## Sn4SSe7 (Pm)
r2SCAN+D3(BJ)-ATM results
mean atomic volume: 26.2 A^3/atom

## Mo3ReS5Se3 (Pm)
LDA results
mean atomic volume: 17.8 A^3/atom

## Cs2Cd2I5Br (I4/mmm)
PBEsol results
mean atomic volume: 39.6 A^3/atom

## ferroelectric LiNbO3 (R3c)
PBE results
mean atomic volume: 10.9 A^3/atom
experiment: volume 10.55 Å³/atom (diffraction)

## SrZrTe₆ (Amm2, orthorhombic)
vdW-DF-C09 results
mean atomic volume: 29.8 A^3/atom

## Sr₅SbP₂O₁₂ (P2/m, monoclinic)
PBEsol results
mean atomic volume: 12.4 A^3/atom

## AlGa₇P₇Sb (Cm, monoclinic)
PBE results
mean atomic volume: 21.9 A^3/atom

## hieratite (K₂SiF₆)
SevenNet-0 (machine-learned potential) results
mean atomic volume: 15.7 A^3/atom
experiment: volume 14.47 Å³/atom (diffraction)

## ZnHgSSe (R3m, rhombohedral)
Stillinger-Weber (force field) results
mean atomic volume: 24.0 A^3/atom

## TeO2 (P43212)
MACE-MPA-0 (machine-learned potential) results
mean atomic volume: 16.1 A^3/atom
experiment: volume 14.66 Å³/atom (diffraction)

## MgCd5 (P-62m)
r2SCAN results
mean atomic volume: 21.4 A^3/atom

## K₈Sn₃SiO₁₂ (Pm, monoclinic)
PBEsol results
mean atomic volume: 16.6 A^3/atom